{"formula": "NbTa4W4", "sg": "No. 139", "xc": "r²SCAN", "formation energy [eV per atom]": -0.06}
{"formula": "delafossite CuO2Rh", "xc": "HSE06", "theoretical band gap [eV]": 2.25, "lab value": "optical gap = 1.9 eV (roughly, at an unstated temperature, by diffuse reflectance, on a powder)"}
{"formula": "GaSeY2", "sg": "No. 63", "case": "(010)-oriented surface", "xc": "RPBE", "adsorption energy of O by RPBE [eV]": -0.459}
{"formula": "Ti4SnO10", "sg": "P-1", "xc": "G0W0 with the Bethe-Salpeter equation (from r2SCAN)", "theoretical optical gap by G0W0 and the Bethe-Salpeter equation [eV]": 3.22, "energy of the lowest direct exciton by G0W0 and the Bethe-Salpeter equation [eV]": 3.22, "theoretical binding energy of the exciton that the optical gap counts [eV]": 0.31}
{"formula": "CsCuHfTe3", "sg": "Cmcm", "xc": "r2SCAN+rVV10", "formation energy [eV per atom]": -0.93}
{"formula": "MgMn2Mo3O12", "sg": "P2/c", "xc": "r2SCAN+U", "largest atomic moment [μB]": 4.10, "magnetisation [T]": 0.00, "lead of parallel spins over the best other order [meV per magnetic atom]": -6}
{"formula": "CeGe3Rh", "sg": "No. 107", "xc": "r²SCAN", "remark": "the magnetic order is undecided", "largest atomic moment [μB]": 0.96, "magnetisation [T]": 0.00, "size of the spin polarisation at Fermi level [%]": 0.00, "lead of parallel spins over the best other order [meV per magnetic atom]": -3, "lab value": "ordered moment = 0.45 μB (for Ce, the amplitude of a spin-density wave, at 1.5 K, by neutron diffraction, on a powder)"}
{"formula": "Ba4Mo3O10", "sg": "No. 64", "case": "no spin", "xc": "HSE06", "formation energy [eV per atom]": -2.34}
{"formula": "CuS2", "sg": "No. 58", "case": "(010)-oriented surface", "xc": "r²SCAN", "adsorption energy of whole H2O in r2SCAN [eV]": -0.37}
{"formula": "MnNa2Se2", "sg": "No. 72", "xc": "r²SCAN", "volume [Å³ per atom]": 24.0}
{"formula": "Hf5ZrN5", "sg": "C2/m", "case": "interstitial O", "xc": "r²SCAN", "remark": "with one N atom pushed out of its site", "volume that one added O atom takes up [Å³]": 0.3}
{"formula": "AlCuHo", "sg": "No. 189", "case": "(11-21)-oriented surface", "xc": "r²SCAN", "adsorption energy of F by r2SCAN [eV]": -2.927}
{"formula": "Al2GeSe", "sg": "No. 122", "xc": "QSGW with the vertex", "band gap by QSGW with the vertex [eV]": 2.14, "least direct gap by QSGW with the vertex [eV]": 2.36}
{"formula": "Sr15Ni16TaO48", "sg": "P1", "xc": "r2SCAN+U", "remark": "the magnetic order is undecided", "net magnetic moment [μB per atom]": 0.01}
{"formula": "Co4Fe7Ga", "sg": "No. 2", "case": "(1-20)-oriented surface", "xc": "r²SCAN", "work function [eV]": 4.80}
{"formula": "BeCdSe2", "sg": "No. 33", "xc": "r2SCAN+rVV10", "volume [Å³ per atom]": 22.0}